DFT results

## CaAg2Bi2 (Cmcm)
r2SCAN+rVV10 results
volume per atom: 25 Å3/atom

## La2BiTe (I41/amd)
DFT-PBEsol results
volume per atom: 34 Å3/atom

## SrZrB2O6 (R-3)
DFT (r2SCAN) results
volume per atom: 12 Å3/atom

## Re2O5(SO4)2 (Pba2)
r2SCAN+rVV10 results
volume per atom: 14 Å3/atom
measured: volume 14.13 Å³/atom (153 K, diffraction)

## L12 TiZn3 (Pm-3m), no spin
DFT (r2SCAN) results
volume per atom: 15 Å3/atom
measured: TiZn3 (Pm-3m): volume 15.20 Å³/atom (diffraction)

## ReIn15Se16S8 (P1)
r2SCANh results
volume per atom: 34 Å3/atom

## SrCaAuN (Cmcm)
DFT (r2SCAN) results
volume per atom: 22 Å3/atom

## chalcopyrite CuGaS2 (I-42d)
DFT (r2SCAN) results
volume per atom: 19 Å3/atom
measured: volume 18.72 Å³/atom (diffraction)